[mBJ] rhombohedral lithium lanthanum iron oxide LiLa2FeO6 in R-3, uniaxial strain ε = -1.5% along [0001] (remark: not the ground state): maximum site-projected spin moment = 2.399 μB
[HSE06] ScNiCr2O6 in R3: maximum site-projected spin moment = 2.823 μB
[MGGAC] triclinic C4H24Cl2N8NiO8Se4 in P-1: maximum site-projected spin moment = 1.658 μB
[MVS] cubic cesium indium chromium chloride Cs2InCrCl6 in Fm-3m, cell parameters taken from Cs2InCrBr6: maximum site-projected spin moment = 3.058 μB
[DD-RSH-CAM] cubic sodium gadolinium ruthenium hydride NaGdRuH6 in F-43m: maximum site-projected spin moment = 6.955 μB
[LDA] 2H-CuCrO2, +1.5% biaxial strain parallel to (0001): maximum site-projected spin moment = 2.646 μB; vs lab value: CuCrO2 (R-3m): ordered moment 2.8 μB (for Cr, give or take 0.2, the largest moment of an elliptical helix, at 5 K, by neutron diffraction, on a single crystal)
[rVV10] rhombohedral vanadium platinum sulfide VPt2S6 in R-3, (10-10)-layered antiferromagnetic order: maximum site-projected spin moment = 1.165 μB
[HSE06+D3(BJ)] orthorhombic HoSI in Pmmn: maximum site-projected spin moment = 3.954 μB
[HSE06] triple perovskite Ba3NiNb2O9, uniaxial strain ε = -0.75% along [11-20]: maximum site-projected spin moment = 1.744 μB; vs lab value: unstrained Ba3NiNb2O9 (P-3m1): ordered moment 1.81 μB (for Ni, 2 K, neutron powder diffraction)
[HISS] rhombohedral InGaCrAlO6 in R3, magnetic ordering: UUD: maximum site-projected spin moment = 2.442 μB, E − E(FM start) = -0.256 meV per Cr atom
[rVV10] trigonal manganese rhenium oxide MnRe2O8 in P-3m1, +1.5% biaxial strain parallel to (0001) (remark: not the ground state): maximum site-projected spin moment = 4.179 μB, total energy per atom referenced to zero strain = 1.235 meV per atom, average in-plane stress (tensile positive) = 0.798 GPa
[sX-LDA] double perovskite Ba2NiMoO6: maximum site-projected spin moment = 1.838 μB, median optical excitation energy = 8.092 eV; vs lab value: ordered moment 2.04 μB (for Ni, by neutron diffraction, on a powder)
[r2SCAN+rVV10] monoclinic iron chromium oxide Fe2Cr3O12 in P21/c, cell parameters taken from Fe2Se3O12: maximum site-projected spin moment = 3.947 μB
[HSE06] tetragonal lanthanum manganese oxide La3Mn2O7 in I4/mmm (remark: doubtful: differences from other cells or methods may come from unequal k-meshes, smearings or other settings): maximum site-projected spin moment = 3.875 μB
[PBEsol+U] tetragonal chromium hafnium fluoride CrHfF6 in I4/mmm, (110)-layered antiferromagnetic order: maximum site-projected spin moment = 3.742 μB
[GGA-PBEsol] rhombohedral strontium cobalt platinum oxide Sr3CoPtO6 in R-3c: maximum site-projected spin moment = 2.455 μB
[HSE06] trigonal BaBe2NiB2O6F2 in P-3: maximum site-projected spin moment = 1.750 μB
[GGA-PBEsol] RbCr5S8 in C2/m: maximum site-projected spin moment = 2.638 μB
[r²SCAN] trigonal copper chromium gallium oxide Cu2CrGaO4 in P-3m1, parallel (FM) spin order: maximum site-projected spin moment = 2.894 μB
[HSE06] rhombohedral chromium manganese selenide Cr3MnSe8 in R-3m, -1.5% biaxial strain parallel to (0001): maximum site-projected spin moment = 3.595 μB
[r²SCAN] monoclinic intermetallic Co2Pt in C2/m, udud magnetic order: maximum site-projected spin moment = 1.878 μB
[LDA] tetragonal intermetallic Sc3CoPt2 in P4/mmm, under 12 GPa (remark: doubtful): maximum site-projected spin moment = 0.072 μB
[SCAN+rVV10] rhombohedral rhenium fluoride ReF6 in R-3: maximum site-projected spin moment = 0.781 μB
[HSE06] rhombohedral strontium cobalt zinc oxide Sr3CoZnO6 in R-3c, (0001)-layered antiferromagnetic order: maximum site-projected spin moment = 1.057 μB
[HSE06] rhombohedral titanium rhodium cobalt germanide TiRhCoGe in R3m, -0.8% biaxial strain parallel to (0001): maximum site-projected spin moment = 1.754 μB
[r²SCAN] monoclinic Sr2CoB2O6 in C2/m, -1.5% biaxial strain parallel to (001): maximum site-projected spin moment = 2.698 μB
[PBEsol+SOC] monoclinic CuSO4 in C2/c: maximum site-projected spin moment = 0.617 μB, maximum absolute local orbital moment = 0.089 μB; vs lab value: CuSO4 (CuSO4 type, Pnma): ordered moment 0.8 μB (for Cu, neutron diffraction)
[GAM] trigonal ordered NbReSe2.5Te1.5 in P3m1, cell parameters taken from Pt2Re2Se5Te3 (remark: doubtful): maximum site-projected spin moment = 0.468 μB
[vdW-DF-cx] triclinic barium lanthanum ruthenium oxide Ba2LaRuO6 in P-1: maximum site-projected spin moment = 1.871 μB; vs lab value: ordered moment 1.96 μB (powder, for Ru, neutron diffraction)
[r2SCAN+rVV10] trigonal cesium lithium manganese hydride Cs2LiMnH6 in P-3m1: maximum site-projected spin moment = 1.712 μB, orbital part of the moment on the most strongly magnetic element = -0.013 μB
[r²SCAN] alpha-MnMoO4-type CrVO4 in C2/m, at 1.5 GPa: maximum site-projected spin moment = 2.772 μB; vs lab value: CrVO4 (Cmcm) at ambient pressure: ordered moment 2.1 μB (powder, for Cr, 4.2 K, low-resolution neutron diffraction)
[r²SCAN] EuCuSF in P4/nmm: maximum site-projected spin moment = 6.552 μB